Simulation summary

When ZrSi₄GeN₈ (I-4) is calculated with DFT (PBE), the me* is 0.46 mₑ.
We ran DFT (PBE) on a Si substitutional on As in Ga₂AlP₂As (P3m1) (1 in 4) and found that its substitution energy E_sub is 1.5 eV.
We ran DFT (PBE) on the Mn-Sn compound Mn₃Sn (P6₃/mmc) and found that its mean density of states in a window of roughly ±0.4 eV centred on EF is 1.032 states/eV per atom, its spin polarisation of the electronic states near the Fermi level is 23.52 % and its largest on-site spin moment is 1.669 μ_B. Experimentally, it has an ordered moment of 3 μB (for Mn, by neutron diffraction).
We ran PBE+D3(BJ) on a 2D sheet of copper aluminum sulfide (CuAl₂S₄) (R3m) (1 layer) (remark: doubtful) and found that its work function φ is 6.6 eV.
When niobium nickel silicide (Nb₄NiSi) (P4/mcc) is calculated with BLYP, the mean density of states in a window of roughly ±0.4 eV centred on EF is 0.964 states/eV per atom.
We ran PBE+D3(BJ) on a neutral Te vacancy in Zr2S3Te (P3m1) (24-atom cell) and found that its mean density of states in a window of roughly ±0.4 eV centred on EF is 0.493 states/eV per atom.
When a 2D sheet of Ge₂CO₂ (I-4m2) (3 layers) is calculated with PBE0@PBE, the calculated band-gap energy is 3.7 eV.
We ran r2SCAN meta-GGA on diamond cubic Si (Fd-3m) and found that its average volume per atom is 20 Å^3/atom. As measured, it has a volume of 20.02 Å³/atom (diffraction).
We ran DFT (PBEsol) on a N substitutional on O (4-fold site) in m-hafnium oxide (6.25% N) and found that its calculated largest energy gap near the Fermi level is 3.236 eV and its calculated electronic gap between occupied and empty levels is 0.294 eV. In experiments on undoped HfO2 (monoclinic, P21/c), the band gap is 5.7 eV.
When Cu₆Br₂FI₃ (P31m) is calculated with GFN1-xTB (tight binding), the average volume per atom is 25 Å^3/atom.
When the (11-20) facet of gallium aluminum arsenide (GaAl₂As₃) (P3m1) (10.0 Å film) is calculated with r2SCAN+D4, the ionisation energy is 5.5 eV.
When the (010) surface of Hf2TiC3 (Immm) (9.0 Å film) is calculated with SevenNet-l3i5 (machine-learned potential), the specific surface energy is 1.9 J/m2.